Computed values

Q: What does r2SCAN+D3(BJ) give for rhombohedral Lu$_2$S$_3$ [No. 166]?
A: The volume per atom is 25 Å^3/atom.

Task: estimate the rev-vdW-DF2 result for TeAs2 [P-3m1] (at 1.5 GPa).
Answer: volume per atom 24 Å^3/atom

Task: estimate the BEEF-vdW result for hexagonal CGa$_2$Mo$_2$ [No. 194].
Answer: volume per atom 15 Å^3/atom

Q: What does DFT-r2SCAN give for tetragonal ordered Mg$_{0.25}$Zn$_{0.25}$Hg$_{0.5}$Te [No. 121] (+1% biaxial strain in the (001) plane)?
A: The volume per atom is 33 Å^3/atom.

In the lab, ClFe3O8Pb4 (P4mm) shows a volume of 14.70 Å³/atom (diffraction).
Q: What does MACE-MPA-0 (machine-learned potential) give for hematophanite (ClFe$_3$O$_8$Pb$_4$)?
A: The volume per atom is 16 Å^3/atom.

Task: estimate the r2SCAN+D3(BJ) result for tetragonal Se$_2$Zr$_3$ [No. 139] (at 3 GPa).
Answer: volume per atom 21 Å^3/atom

Measurements on GaTi3 (P63/mmc) find a volume of 16.54 Å³/atom (diffraction).
Task: estimate the PET-OMat-S (machine-learned potential) result for tetragonal GaTi$_3$ [No. 139].
Answer: volume per atom 16 Å^3/atom

Q: What does DFT-PBEsol give for monoclinic NiPdSi$_4$Ta$_2$ [No. 6]?
A: The volume per atom is 14 Å^3/atom.

Task: estimate the PET-OMat-S (machine-learned potential) result for Sr2MgPd4Sb3 [P-4m2].
Answer: volume per atom 23 Å^3/atom

In the lab, HfSi (Pnma) shows a volume of 16.97 Å³/atom (diffraction).
Task: estimate the DFT-PBEsol result for FeB-type HfSi.
Answer: volume per atom 17 Å^3/atom

Task: estimate the PET-MAD-S 1.6 (machine-learned potential) result for HfZrAg [P4/mmm].
Answer: volume per atom 21 Å^3/atom

Task: estimate the HSE12 result for trigonal Ag$_3$Pt$_6$Ru [No. 156].
Answer: volume per atom 15 Å^3/atom

Experiment gives BiFeO3 (R3c) a volume of 12.36 Å³/atom (296 K, diffraction).
Task: estimate the rev-vdW-DF2 result for BiFeO3 [P4mm].
Answer: volume per atom 13 Å^3/atom

Task: estimate the DFT-PBEsol result for monoclinic ordered Al$_{0.5}$In$_{0.5}$Bi$_2$Se$_4$ [No. 10] (+1% uniaxial strain along [100]) (remark: doubtful: it relaxed to a cell whose proportions differ from the given one's by over 8%).
Answer: volume per atom 26 Å^3/atom

Q: What does optB88-vdW give for tetragonal Ir$_4$SiZn$_3$ [No. 139]?
A: The volume per atom is 14 Å^3/atom.

Task: estimate the DFT-HSE06 result for hexagonal CuGeLu$_3$S$_7$ [No. 173].
Answer: volume per atom 20 Å^3/atom

Task: estimate the DFT-HSE06 result for Sc6AsP2Sb3 [C2/m].
Answer: volume per atom 22 Å^3/atom

Task: estimate the PET-OMat-S (machine-learned potential) result for orthorhombic CoRh$_3$Sc$_2$Sn$_2$ [No. 69].
Answer: volume per atom 16 Å^3/atom

Task: estimate the DFT-PBEsol result for orthorhombic Mn$_2$O$_5$Sr$_3$ [No. 71].
Answer: volume per atom 14 Å^3/atom

Q: What does DFT-r2SCAN give for monoclinic C$_3$Mo$_4$Ta$_2$ [No. 12] (C2/m order with 50% unlike pairs)?
A: The volume per atom is 13 Å^3/atom.

Q: What does PET-OMat-S (machine-learned potential) give for tetragonal AgBSe$_2$ [No. 122]?
A: The volume per atom is 19 Å^3/atom.

Task: estimate the rev-vdW-DF2 result for hexagonal Se$_2$V [No. 186].
Answer: volume per atom 20 Å^3/atom

As measured, unstrained CCuNS (Pbca) has a volume of 16.53 Å³/atom (diffraction).
Task: estimate the DFT-PBEsol result for 3R β-CCuNS (-2% biaxial strain in the (10-10) plane).
Answer: volume per atom 16 Å^3/atom

Q: What does SevenNet-l3i5 (machine-learned potential) give for tetragonal ordered LuSe$_{0.8}$S$_{0.2}$ [No. 139]?
A: The volume per atom is 22 Å^3/atom.

Task: estimate the DFT-HSE06 result for tetragonal GaTl$_2$Zr [No. 139].
Answer: volume per atom 22 Å^3/atom

Q: What does HSE12 give for SrCuZnGe2 [I-4m2]?
A: The volume per atom is 19 Å^3/atom.

When unstrained C6NH6Br3 (P21/m) is measured, the volume is 14.00 Å³/atom (133 K, diffraction).
Task: estimate the MACE-MPA-0+D3(BJ) (machine-learned potential) result for monoclinic C$_6$NH$_6$Br$_3$ [No. 11] (-2% biaxial strain in the (001) plane).
Answer: volume per atom 14 Å^3/atom

Q: What does BEEF-vdW give for CdSiF6 [R-3]?
A: The volume per atom is 13 Å^3/atom.

Task: estimate the DFT-HSE06 result for hexagonal C$_2$PSeZr$_4$ [No. 187].
Answer: volume per atom 16 Å^3/atom

Task: estimate the DFT-r2SCAN result for BaTiAs2O8 [P-3].
Answer: volume per atom 14 Å^3/atom

Q: What does DFT-r2SCAN give for tetragonal AlCaIrTi [No. 129] (-1% biaxial strain in the (110) plane)?
A: The volume per atom is 17 Å^3/atom.

Q: What does DFT-PBEsol give for monoclinic MnNiPd$_6$S$_8$ [No. 10] (-0.5% uniaxial strain along [100])?
A: The volume per atom is 17 Å^3/atom.